Within r2SCAN, rhombohedral AlZn₂IrSc₄ (R3̄m, no. 166) is found to have a cell volume per atom of 18 Å³/atom.
cubic InRu₂Sc (Fm3̄m, no. 225) was studied in r2SCAN, where its cell volume per atom equals 16 Å³/atom.
Within r2SCAN+rVV10, tetragonal InPbRbCl₄ (I4mm, no. 107) is found to have a cell volume per atom of 36 Å³/atom.
BaSbF (P21/m) was studied in r2SCAN+rVV10, where its cell volume per atom equals 29 Å³/atom.
monoclinic PmBaLiSe₃ (P2₁/m, no. 11) was studied in r2SCAN+rVV10, where its cell volume per atom equals 29 Å³/atom.
Within r2SCAN, tetragonal Al₃Pt₄ScLa₂ (P4̄m2, no. 115) is found to have a cell volume per atom of 20 Å³/atom.
Within r2SCAN, tetragonal AlWTaTi (P4mm, no. 99) is found to have a cell volume per atom of 16 Å³/atom.
Within r2SCAN, monoclinic ScGeF₇ (P2₁/m, no. 11) is found to have a cell volume per atom of 12 Å³/atom.
Within r2SCAN, Ba3ScNp2O9 (Cm) is found to have a cell volume per atom of 16 Å³/atom.
Within r2SCAN+rVV10, triclinic C₈H₂₂N₈NiO₁₀ (P1̄, no. 2) is found to have a cell volume per atom of 8 Å³/atom.
orthorhombic Zr₂RbSe₆ (Immm, no. 71) was studied in r2SCAN+rVV10, where its cell volume per atom equals 26 Å³/atom.
tetragonal In₂ZnMg₆ (P4₂/mnm, no. 136) was studied in r2SCAN, where its cell volume per atom equals 21 Å³/atom.
Within r2SCAN, tetragonal PtPdTaTi (P4mm, no. 99) is found to have a cell volume per atom of 16 Å³/atom.
Within r2SCAN+rVV10, monoclinic Ca₃Sr₂As₄ (P2₁/c, no. 14) is found to have a cell volume per atom of 26 Å³/atom.
monoclinic Mo₄WCu₅Sr₁₀O₃₀ (C2/m, no. 12) was studied in r2SCAN+U, where its cell volume per atom equals 12 Å³/atom.
tetragonal MnBa₃S₅ (I4/mcm, no. 140) was studied in r2SCAN+rVV10, where its cell volume per atom equals 27 Å³/atom.
triclinic Fe₂CdTlI₈ (P1, no. 1) was studied in r2SCAN+U+rVV10, where its cell volume per atom equals 40 Å³/atom.
Within r2SCAN, Ba4SrIn5Sn (P-6m2) is found to have a cell volume per atom of 35 Å³/atom.
tetragonal Ga₄Pd₂Mg (P4₂/mnm, no. 136) was studied in r2SCAN, where its cell volume per atom equals 17 Å³/atom.
Within r2SCAN+U+rVV10, monoclinic Mn₂Ag₃Cl₈ (C2/m, no. 12) is found to have a cell volume per atom of 23 Å³/atom.
Within r2SCAN, monoclinic Ti₄MgSe₈ (C2/m, no. 12) is found to have a cell volume per atom of 22 Å³/atom.
tetragonal Al₄ZnAu₃La₂ (P4̄m2, no. 115) was studied in r2SCAN, where its cell volume per atom equals 21 Å³/atom.
Y6Bi3SbAs2 (C2/m) was studied in r2SCAN+rVV10, where its cell volume per atom equals 28 Å³/atom.
tetragonal Zr₂MgSc₃ (P4/mmm, no. 123) was studied in r2SCAN, where its cell volume per atom equals 24 Å³/atom.
Within r2SCAN, monoclinic Np₂Sr₂O₇ (P2₁/m, no. 11) is found to have a cell volume per atom of 16 Å³/atom.
Within r2SCAN+rVV10, monoclinic La₄GeBiTe₂ (P2/m, no. 10) is found to have a cell volume per atom of 34 Å³/atom.
Li3Hg2SbO6 (C2/m) was studied in r2SCAN, where its cell volume per atom equals 12 Å³/atom.
Within r2SCAN, tetragonal AuMoZrHf (P4mm, no. 99) is found to have a cell volume per atom of 19 Å³/atom.
triclinic BaCu₂P₂O₈ (P1̄, no. 2) was studied in r2SCAN+U, where its cell volume per atom equals 12 Å³/atom.
Within r2SCAN, tetragonal Gd₂PbO₂ (I4/mmm, no. 139) is found to have a cell volume per atom of 21 Å³/atom.
monoclinic SnMg₅Cl₁₂ (C2/m, no. 12) was studied in r2SCAN+rVV10, where its cell volume per atom equals 23 Å³/atom.
triclinic C₄₉H₂₆ (P1, no. 1) was studied in r2SCAN+rVV10, where its cell volume per atom equals 10 Å³/atom. In experiments on it, the volume is 10.42 Å³/atom (120 K, diffraction).